First-principles data

C18H4Cl4As4S4 in P-1 (at 1 GPa) was studied in DFT (LDA), where its mean atomic volume equals 13.8 Å^3/atom.
Nd2CuO4 in I4/mmm (at 4.5 GPa) was studied in DFT-PBEsol, where its mean atomic volume equals 12.4 Å^3/atom. As measured, Nd2CuO4 (I4/mmm) at ambient pressure has a volume of 13.57 Å³/atom (293 K, diffraction).
Within rVV10, C23H11F5O2S2 in P-1 (at 1.5 GPa) is found to have a mean atomic volume of 9.7 Å^3/atom. In experiments on C23H11F5O2S2 (P-1) at ambient pressure, the volume is 11.21 Å³/atom (293 K, diffraction).
Within DFT-r2SCAN, Ti3Co2PdSi3 in Amm2 is found to have a mean atomic volume of 13.4 Å^3/atom.
Within DFT-PBEsol, PbSnO3 in C2/m (under an applied pressure of 6 GPa) is found to have a mean atomic volume of 14.1 Å^3/atom. In the lab, PbSnO3 (Fd-3m) at ambient pressure shows a volume of 15.39 Å³/atom (diffraction).
M'-LuTaO4 in P2/c (biaxial ε_∥ = +0.75%, (010) plane) was studied in DFT-PBEsol, where its mean atomic volume equals 11.9 Å^3/atom. In the lab, unstrained LuTaO4 (P2/c) shows a volume of 11.92 Å³/atom (diffraction).
MnCoNi14 in Amm2 (uniaxial strain ε = -3.6% along [010]) was studied in MEAM (force field), where its mean atomic volume equals 10.8 Å^3/atom.
ordered Sc0.2In0.4Al0.4N in R3m was studied in PET-OMAD-S (machine-learned potential), where its mean atomic volume equals 13.2 Å^3/atom.
Zn2Ge3O8 in C2/m was studied in DFT-PBEsol, where its mean atomic volume equals 10.4 Å^3/atom. As measured, Zn2Ge3O8 (P4332) has a volume of 10.65 Å³/atom (diffraction).
AgH2OCl in Pmma (biaxial ε_∥ = -1%, (001) plane) was studied in DFT-r2SCAN, where its mean atomic volume equals 13.8 Å^3/atom.
Within r²SCAN-L, MoAs2 in Cmc2_1 (biaxial ε_∥ = -2%, (001) plane) is found to have a mean atomic volume of 16.9 Å^3/atom. Experimentally, unstrained MoAs2 (C2) has a volume of 16.77 Å³/atom (diffraction).
Within DFT-PBEsol, Ga3Sn2 in R-3m is found to have a mean atomic volume of 22.1 Å^3/atom.
PuNi5 in P6/mmm (biaxial ε_∥ = +1%, (0001) plane) was studied in DFT-PBEsol, where its mean atomic volume equals 13.2 Å^3/atom. Experiment gives unstrained PuNi5 (P6/mmm) a volume of 13.62 Å³/atom (diffraction).
h-ZrRuP in P-62m (biaxial ε_∥ = +1%, (11-20) plane) was studied in DFT-r2SCAN, where its mean atomic volume equals 15.4 Å^3/atom.
Within PET-OMat-S (machine-learned potential), stannite Cu2ZnSiS4 in I-42m (biaxial ε_∥ = -1.6%, (110) plane) is found to have a mean atomic volume of 18.0 Å^3/atom. When unstrained Cu2ZnSiS4 (Pmn21) is measured, the volume is 18.26 Å³/atom (296 K, diffraction).
Within DFT-r2SCAN, HfFe2Al in Fm-3m (uniaxial strain ε = -1% along [110]) is found to have a mean atomic volume of 14.4 Å^3/atom.
Within r²SCAN+rVV10, Hf5CoZn4 in P4/mmm is found to have a mean atomic volume of 17.0 Å^3/atom.
Within DFT-PBEsol, AgTlRuF6 in F-43m is found to have a mean atomic volume of 15.1 Å^3/atom.
Cs2KAg3O6 in C2/m was studied in DFT-PBEsol, where its mean atomic volume equals 18.1 Å^3/atom.
Within DFT-PBEsol, MgCu7S5Se3 in P3m1 (+1.5% biaxial strain in the (0001) plane) is found to have a mean atomic volume of 18.7 Å^3/atom.
Within PET-OMat-S (machine-learned potential), WCo6 in I4/mmm is found to have a mean atomic volume of 11.6 Å^3/atom.
Within PET-MAD-S 1.6 (machine-learned potential), γ-Nb5Si3 is found to have a mean atomic volume of 16.2 Å^3/atom. Experiment gives Nb5Si3 (I4/mcm) a volume of 16.03 Å³/atom (diffraction).
Bi2Se3 in R-3 was studied in DFT-PBEsol, where its mean atomic volume equals 31.4 Å^3/atom. In the lab, Bi2Se3 (R-3m) shows a volume of 28.38 Å³/atom (diffraction).
AgTaO3 in C2/m (under an applied pressure of 6 GPa) was studied in CHGNet 0.3.0 (machine-learned potential), where its mean atomic volume equals 13.0 Å^3/atom. As measured, AgTaO3 (R3c) at ambient pressure has a volume of 12.10 Å³/atom (diffraction).
Within DFT-PBEsol, BaLa3Te4 in Cmmm is found to have a mean atomic volume of 34.4 Å^3/atom.
Within MACE-MPA-0 (machine-learned potential), Hf4CO in Pmm2 is found to have a mean atomic volume of 15.8 Å^3/atom.
Ti2S in P6_3/mmc was studied in r²SCAN-L, where its mean atomic volume equals 16.1 Å^3/atom. In experiments on Ti2S (Pnnm), the volume is 14.72 Å³/atom (diffraction).
PdSbSe in P213 was studied in MACE-MPA-0 (machine-learned potential), where its mean atomic volume equals 21.8 Å^3/atom. In experiments on it, the volume is 21.02 Å³/atom (diffraction).
Within DFT-r2SCAN, InPbSb in P6_3mc (biaxial ε_∥ = -3%, (0001) plane) is found to have a mean atomic volume of 30.7 Å^3/atom.
ordered Cs1.5K0.5AgAs in Pm was studied in DFT-PBEsol, where its mean atomic volume equals 33.8 Å^3/atom.
Within Tersoff (force field), ordered Si0.375Ge0.625 in R3m (biaxial ε_∥ = -1.5%, (0001) plane) is found to have a mean atomic volume of 21.1 Å^3/atom.
C26H12Cl4GaSe14 in P2_1/m was studied in rVV10, where its mean atomic volume equals 16.6 Å^3/atom.